With hybrid DFT (HSE06), we obtain for ordered Co₅Si₀.₅Ge₀.₅ in C2/m a theoretical band gap of 0.0 eV.
With PBEsol+D3(BJ), we obtain for NaCa₂SbO in P4/mmm a theoretical band gap of 0.7 eV.
Calculations on TiSi₃C₄ in Amm2 (+1% biaxial strain in the (001) plane) with WC yield a theoretical band gap of 1.4 eV.
With DD-r2SCANH, we obtain for Ga₂AlN₃ in P3m1 (+3% uniaxial strain along [0001]) a theoretical band gap of 3.8 eV. As measured, Ga2AlN3 (alloy, P63mc) has a band gap of 4.09 eV (film, photoluminescence peak).
With hybrid DFT (HSE06), we obtain for Ta₃Ge₄Si₂ in C222 a theoretical band gap of 0.0 eV.
With HISS, we obtain for B11 TiAg in P4/nmm (+0.8% uniaxial strain along [110]) a theoretical band gap of 0.0 eV.
With hybrid DFT (HSE06), we obtain for MgSnF₆ in Fm-3m (at 8 GPa) a theoretical band gap of 8.1 eV.
Calculations on NaCd2GaS4 in I-42m with r2SCAN+D3(BJ) yield a theoretical band gap of 2.3 eV.
Calculations on AuVO₃ in R-3 with DFT (PBEsol) yield a theoretical band gap of 0.4 eV.
Calculations on In2AlN3 in P-3m1 (+2.4% biaxial strain in the (0001) plane, other dimensions held) with DFT (PBEsol) yield a theoretical band gap of 0.7 eV.
Calculations on Mg2Hg3Zn3Se8 in P3m1 with DFT (r2SCAN) yield a theoretical band gap of 0.4 eV.
With DFT (r2SCAN), we obtain for KLiZnTe₂ in P3m1 a theoretical band gap of 1.3 eV.
With N12-SX, we obtain for YZr₃N₄ in Pm-3m a theoretical band gap of 0.0 eV.
With r2SCAN-L, we obtain for PbClI in P3m1 a theoretical band gap of 2.9 eV.
Calculations on VOBr in Pmmn with r2SCAN+D3(BJ)-ATM yield a theoretical band gap of 0.2 eV.
Calculations on CsCl-type KH in Pm-3m with DFT (PBEsol) yield a theoretical band gap of 2.0 eV.
Calculations on cubic ZnO₂ with AM05 yield a theoretical band gap of 2.3 eV. Experiment gives ZnO2 (Pa-3) a band gap of 4.5 eV (nanostructure, optical measurement).
With DFT (PBEsol), we obtain for Ta₂Mo₃ in I4/mmm a theoretical band gap of 0.0 eV.
With GW (G0W0@r2SCAN), we obtain for ordered Cd₀.₆Hg₀.₄S₀.₈Te₀.₂ in Imm2 (-1.5% biaxial strain in the (100) plane) a theoretical band gap of 0.7 eV.
Calculations on ordered In₀.₈Ga₀.₂As in I-4 with PBEsol0+SOC yield a theoretical band gap of 1.1 eV. As measured, In0.8Ga0.2As (alloy, F-43m) has a band gap of 0.51 eV (film, 300 K, direct, epitaxial single crystal on (100) GaAs, n = 1e17 to 1e18 cm-3, electroreflectance).
Calculations on KCuCl₂ in R-3m (+2% biaxial strain in the (0001) plane, other dimensions held) with B1WC yield a theoretical band gap of 4.8 eV.
With WC, we obtain for Ta3Nb2CN4 in P-6m2 a theoretical band gap of 0.0 eV.
Calculations on BaLa₃Zn₂ in P4mm with hybrid DFT (HSE06) yield a theoretical band gap of 0.0 eV.
With r2SCAN+SOC, we obtain for In₂Ga₄PBi₅ in P3m1 a theoretical band gap of 0.0 eV.